Calculated properties

| formula | symmetry | case | measured | method | remark | result |
|---|---|---|---|---|---|---|
| NbSiSb | P4/nmm | (101) surface, 13.3 Å film | - | vdW-DF-C09 | - | average DOS within approximately ±0.2 eV of the Fermi level 0.592 states/eV per atom |
| Ba₂Mg₃Pt₂(110) surface | No. 12 | film 4.0 angstroms in thickness | - | BEEF-vdW | doubtful: it includes the strain energy of another functional's geometry | surface energy 0.63 J/m2 |
| Pd₃Au₂AgSn₆ | No. 12 | - | - | PET-OMat-S (machine-learned potential) | - | Hill shear modulus 13.17 GPa; polycrystalline Young's modulus (Hill) 37.33 GPa; Hill-averaged Poisson ratio 0.417; aggregate compressional wave velocity V_P 3.113 km/s; aggregate shear-wave velocity V_S 1.176 km/s; Debye temperature from elastic constants 141.2 K |
| RbNa₂Bi | No. 59 | - | - | PET-OMat-S (machine-learned potential) | - | Hill shear modulus 5.77 GPa; polycrystalline Young's modulus (Hill) 14.54 GPa; Hill-averaged Poisson ratio 0.261; aggregate compressional wave velocity V_P 2.245 km/s; aggregate shear-wave velocity V_S 1.277 km/s; Debye temperature from elastic constants 123.6 K |
| In₅Al₂P₇ | No. 1 | - | - | r²SCAN | - | unit-cell edge length a 4.084 Å; cell parameter along the b axis 7.074 Å; c 12.26 Å |
| InTaOBr₄ | No. 5 | 2D slab, layer number N = 1 | - | HSEsol+SOC | - | calculated electronic band gap 1.63 eV |
| Cs₂PdTeSe | No. 26 | - | - | r²SCAN | - | effective mass of electrons 0.75 mₑ |
| SrP₃ | No. 12 | - | - | DD-RSH-CAM | - | calculated largest energy gap near the Fermi level 1.016 eV; calculated energy separation between the highest filled and lowest empty states 1.016 eV |
| MgPd5AlGa | Fmm2 | - | - | r²SCAN | - | density 9.166 g/cm³; mean nearest-neighbor separation 2.631 Å; mean nearest-neighbour (NN) distance of aluminum for a coordination number of 12 2.685 Å; mean nearest-neighbour (NN) distance of gallium for a coordination number of 12 2.685 Å |
| NiSb2O6 | P42/mnm | - | ordered moment 1.6 μB (for Ni, 1.5 K, neutron powder diffraction) | HISS | - | largest local magnetic moment (spin contribution) 1.783 μB |
| HfAuAg | No. 129 | - | - | r²SCAN | - | unit-cell edge length a 3.453 Å; c 9.401 Å |
| MoNiB₂(001) surface | No. 62 | film 13.4 angstroms in thickness | - | r2SCAN-L | - | average DOS within approximately ±0.2 eV of the Fermi level 0.322 states/eV per atom |
| Ir2RhPt12 | I4/m | - | - | r²SCAN | - | formation energy per atom 0.03 eV per atom |
| ReFe2Al3 | P2/m | - | - | PET-OMat-S (machine-learned potential) | - | mean atomic volume 12.9 Å3/atom |
| cubic perovskite BaMoO₃ | - | Ce replacing Ba, 25% Ce-doped | - | r²SCAN | - | average DOS within approximately ±0.4 eV of the Fermi level 0.654 states/eV per atom; degree of spin polarisation around E_F -14.95 %; largest local magnetic moment (spin contribution) 1.058 μB |
| RuIr3 | P-6m2 | - | - | GGA-PBEsol | - | average DOS within approximately ±0.4 eV of the Fermi level 1.006 states/eV per atom |
| Fe3Al2Si | P-3m1 | Ru substituting for Fe (8-fold site), 1 in 27 | - | optB88-vdW | - | average DOS within approximately ±0.4 eV of the Fermi level 0.939 states/eV per atom; degree of spin polarisation around E_F -20.97 %; total spin moment per cell 5.697 μB; largest local magnetic moment (spin contribution) 0.326 μB |
| Pt₅Cu | No. 12 | - | - | r2SCAN+SOC | doubtful: it includes the strain energy of another functional's geometry | formation energy per atom -0.07 eV per atom |
| ScAuO₃ | No. 65 | neutral Au interstitial, 30 atoms/cell | - | r2SCAN0 | - | calculated largest energy gap near the Fermi level 0.881 eV; calculated energy separation between the highest filled and lowest empty states 0.881 eV; total spin moment per cell 1 μB; largest local magnetic moment (spin contribution) 0.379 μB |
| MnPdO4 | P21/c | Pt substituting for Pd, 1 in 6 | - | HSE | - | calculated largest energy gap near the Fermi level 1.190 eV; calculated energy separation between the highest filled and lowest empty states 1.190 eV; total spin moment per cell 0.000 μB; largest local magnetic moment (spin contribution) 2.671 μB |
| Zr8In2C3N3 | P-3m1 | neutral C vacancy (site 1 of 2), 48-atom cell | - | r²SCAN | - | mean outward NN displacement Δr around the defect 0.093 Å; maximum host-atom displacement 0.094 Å |
| YAgW2O8 | C2/m | neutral O vacancy (site 3 of 5), 24-atom cell | - | r²SCAN | - | mean outward NN displacement Δr around the defect 0.308 Å; maximum host-atom displacement 1.668 Å |
| Y₂Ag₂Mg₃ | No. 12 | - | - | r2SCAN+D3(BJ)-ATM+SOC | - | mean atomic volume 22.9 Å3/atom |
| Ba₂Mg₄InGa₃ | No. 115 | Tl replacing In, substitution level 1/4 | - | GGA-PBEsol | - | average DOS within approximately ±0.4 eV of the Fermi level 0.646 states/eV per atom |
| β-MoGe2 | I4/mmm | Cd substituting for Ge, 1 in 18 | - | OFR2 | - | average DOS within approximately ±0.4 eV of the Fermi level 0.332 states/eV per atom |
| KNaCdSnS₄ | No. 82 | - | - | HSEsol | - | calculated largest energy gap near the Fermi level 3.010 eV; calculated energy separation between the highest filled and lowest empty states 3.010 eV |
| Cu2HgSnSSe3 | Cm | - | - | BEEF-vdW | - | calculated energy separation between the highest filled and lowest empty states 0.000 eV |
| YB₄ | No. 127 | Sc replacing Y, substitution level 1/8 | - | GGA-PBEsol | - | average DOS within approximately ±0.4 eV of the Fermi level 0.119 states/eV per atom |
| La₈SiGe₅ | No. 82 | Pb replacing Ge (site 2 of 2), substitution level 1/10 | - | r²SCAN | - | average DOS within approximately ±0.4 eV of the Fermi level 0.391 states/eV per atom |
| V₂IrTe₆(110) surface | No. 12 | film 7.7 angstroms in thickness | - | LDA | doubtful: it includes the strain energy of another functional's geometry | surface energy 1.03 J/m2 |
| Nb2MoGe6 | C222 | (001) surface, 20.1 Å film | - | GGA-PBEsol | - | average DOS within approximately ±0.2 eV of the Fermi level 0.529 states/eV per atom |
| IrSn | P-3m1 | Pt substituting for Ir, 1 in 18 | - | r²SCAN | - | energy of substitution -0.90 eV |